Computed values

Calculations on NbRh3 in Pm-3m with r²SCAN yield an electronic density of states near the Fermi level (within about 0.2 eV) of 0.517 states/eV per atom and an average Fermi velocity of 5.658 10⁵ m/s.
Calculations on La2TiRuO6 in P4/mmm with PBEsol yield an elastic modulus C33 of 433.3 GPa, an elastic modulus C44 of 10.09 GPa and a VRH Poisson's ratio of 0.395.
Calculations on β-HgS in F-43m with BLYP yield a bulk modulus B of 41 GPa. When HgS (phase not stated) is measured, the bulk modulus is 68.6 GPa.
With LAK, we obtain for RuCoSi4 in R-3m (remark: doubtful: it includes the strain energy of another functional's geometry) an E_f of -0.17 eV per atom.
With PBE, we obtain for Sc2InGaO6 in R3 a calculated bandgap of 3.77 eV.
With r²SCAN, we obtain for Sn2ScTaO6 in Fm-3m a calculated bandgap of 2.22 eV.
With PET-OMAD-S+D3(BJ) (machine-learned potential), we obtain for ordered W0.25Mo0.75S1.5Se0.5 in Cm (+1.5% biaxial strain in the (100) plane) a cell volume per atom of 17.3 Å3/atom.
Calculations on SnSi5C6 in Cm with PET-OMAD-S+D3(BJ) (machine-learned potential) yield a Voigt–Reuss–Hill shear modulus of 145.6 GPa and a Young's modulus (Voigt–Reuss–Hill average) of 352.7 GPa.
Calculations on SiS2-type beryllium chloride (+4.5% uniaxial strain along [001]) with PBE0@PBE yield a calculated E_g (direct) of 8.706 eV.
Calculations on rock-salt TiC in Fm-3m with PBE yield a volumetric mass density of 4.880 g/cm^3, a ⟨d_NN⟩ of 2.168 angstrom, a lattice constant a of 4.336 angstrom and a mean Ti-site bond distance (CN = 6) of 2.168 angstrom. When TiC (Fm-3m) is measured, the density is 4.93 g/cm³ (fcc) and a = 4.327 Å.
With PET-OMat-S (machine-learned potential), we obtain for IrPdSi2 in Pmm2 a wavenumber of the lowest-lying optical phonon at the Brillouin zone centre (negative if imaginary) of 42.33 1/cm.
With PBE, we obtain for KLaSn2O6 in P4/mmm (+2% biaxial strain in the (110) plane, other dimensions held) a ⟨d_NN⟩ of 2.234 angstrom, a distance from lanthanum to the closest atom in its first coordination shell of 2.744 angstrom and a maximum first-shell La–neighbour separation r_max of 2.948 angstrom.
With PBE, we obtain for L12 Ni3Fe in Pm-3m (+1% uniaxial strain along [001], other dimensions held) a calculated bandgap of 0.00 eV.
Calculations on Ga3ScO6 in R3 with PBE yield a cell volume per atom of 10.5 Å3/atom.
With CHGNet 0.3.0 (machine-learned potential), we obtain for magnesium acetylide in I4/mmm a wavenumber of the lowest-lying optical phonon at the Brillouin zone centre (negative if imaginary) of 242.0 1/cm.
With EAM (force field), we obtain for η2-AlCu in C2/m (-1.2% biaxial strain in the (001) plane) a cell volume per atom of 13.2 Å3/atom. As measured, unstrained AlCu (C2/m) has a volume of 14.03 Å³/atom (diffraction).
With PBEsol, we obtain for ordered InGa0.5Al0.5O3 in R3 (-2.25% uniaxial strain along [1-100]) an electron band mass of 0.23 m_e.
With PBEsol, we obtain for BeCe2As2Te in P-6m2 (at 1.5 GPa) (remark: doubtful) an electronic density of states near the Fermi level (within about 0.2 eV) of 2.199 states/eV per atom and an electron spin polarization in an energy window around E_F of 95.19 %.
With PET-OMat-S (machine-learned potential), we obtain for ordered MgTe0.25Se0.75 in P-43m a bulk modulus B of 42 GPa.
Calculations on Bi4SeS5 in P21/m with PBEsol (remark: doubtful) yield a one-third of the trace of the high-frequency dielectric tensor of 16.02 and a directionally averaged long-wavelength refractive index of 4.003.
With MACE-MPA-0 (machine-learned potential), we obtain for ScGa3B4O12 in R32 a wavenumber of the lowest-lying optical phonon at the Brillouin zone centre (negative if imaginary) of 53.99 1/cm.
With revPBE, we obtain for a sheet of SnSe an electron affinity (EA) of 3.20 eV.
Calculations on ZrCl4 in P2/c with r2SCAN+D3(BJ) yield a calculated bandgap of 3.97 eV.
With MACE-MPA-0 (machine-learned potential), we obtain for Hf6AlSiC4 in P-6m2 a cell volume per atom of 14.9 Å3/atom.